Calculated properties

rhombohedral InBP2(11-20) slab [#160], film thickness 3.6 Å by PBEsol → electron affinity 4.2 eV
ZrHfSe4, atomically thin sheet by HSE03 → electron affinity 4.9 eV
orthorhombic WCu2S2Se2 [#42], atomically thin sheet, 2-layer by PBE (remark: doubtful) → electron affinity 3.7 eV
trigonal AlIn2As2Sb(11-20) slab [#156], film thickness 6.5 Å by PBEsol → electron affinity 4.7 eV
GeS, neutral Ge-on-S antisite in a sheet, 32-atom cell by PBE → electron affinity 4.2 eV
zinc-blende InAs [F-43m], (110) surface, 17.2 Å film by HSE06 → electron affinity 4.1 eV [expt.: electron affinity = 4.9 eV (single crystal, (110) face, photoelectric threshold minus gap)]
α-SnSe [Pnma], sheet, 2 layers by LDA → electron affinity 3.8 eV [expt.: SnSe (orthorhombic (GeS-type, Pnma)): electron affinity = 4.03 eV ((100) face, photoemission plus optical absorption)]
trigonal In3NP2(11-20) slab [#156], film thickness 5.9 Å by r2SCAN+D4 → electron affinity 4.4 eV
rhombohedral CuAuLi4Sb2(11-20) slab [#160], film thickness 9.0 Å by LDA → electron affinity 3.3 eV
trigonal AlGaAsSb(11-20) slab [#156], film thickness 6.3 Å by HSE06 → electron affinity 4.3 eV
tetragonal BaTeS2(100) slab [#113], film thickness 14.4 Å by PW91 → electron affinity 4.1 eV
monoclinic MoWS2Se2 [#6], atomically thin sheet, 1L nanosheet by PBE+D3(BJ) (remark: doubtful) → electron affinity 3.5 eV
monoclinic ZnHgCd3Te5(010) slab [#8], film thickness 9.1 Å by PBEsol → electron affinity 3.9 eV
Sn2GeSe6 [C2/m], sheet, 1 layer by revTPSS → electron affinity 5.5 eV
As2Se3, atomically thin sheet by PBEsol → electron affinity 3.8 eV
wurtzite BeO [P63mc], (11-20) surface, 5.4 Å film by SCAN → electron affinity 1.1 eV [expt.: BeO (P63mc): electron affinity = 1.5 eV]
In5PAs4 [R3m], (11-20) surface, 8.6 Å film by rev-vdW-DF2 → electron affinity 4.2 eV
CdAs2O6 [P-31m], (11-20) surface, 4.9 Å film by PBEsol → electron affinity 5.4 eV
monoclinic SnGeSe2 [#11], atomically thin sheet, 1L nanosheet by rev-vdW-DF2 (remark: doubtful) → electron affinity 3.4 eV
trigonal LuF3(10-10) slab [#164], film thickness 10.1 Å by PBE → electron affinity 2.2 eV
LuTaO4 [Pc], (010) surface, 5.0 Å film by r2SCAN → electron affinity 3.3 eV
hexagonal BN [#187], atomically thin sheet, 2-layer by rev-vdW-DF2 (remark: doubtful) → electron affinity 1.7 eV [expt.: BN (cubic, F-43m): electron affinity = -0.3 eV]
rhombohedral Al2PAs(11-20) slab [#160], film thickness 7.9 Å by r2SCAN → electron affinity 4.3 eV
cubic NaPF6(001) slab [#225], film thickness 3.9 Å by PBE+D3(BJ) → electron affinity 2.0 eV
rhombohedral Sb2Se3 [R-3m], sheet, 2 layers by HSE06 (remark: doubtful: the step to a band edge, which was taken from another method's bands, may not hold here) → electron affinity 4.8 eV [expt.: Sb2Se3 (Pnma): electron affinity = 4.15 eV]
periclase (MgO), (110) surface, film thickness 6.0 Å by PBEsol → electron affinity 2.8 eV [expt.: MgO (rocksalt, Fm-3m): electron affinity = 0.85 eV (300 K)]
WMoSe4 [Pmma], sheet, 1 layer by r2SCAN+rVV10 → electron affinity 3.8 eV
GeSi3 [R3m], (11-20) surface, 3.9 Å film, hydrogen-capped by PW91 → electron affinity 3.0 eV
Zr3SeS5, atomically thin sheet by HSE06 → electron affinity 5.0 eV
orthorhombic Al3Ga2P3As2(100) slab [#44], film thickness 7.9 Å by PBE → electron affinity 4.1 eV
W3S4Se2 [Cm], sheet, 2 layers by PBE+D3(BJ) (remark: doubtful) → electron affinity 4.5 eV
TiSiC2 [P3m1], (11-20) surface, 4.9 Å film by HSEsol → electron affinity 3.5 eV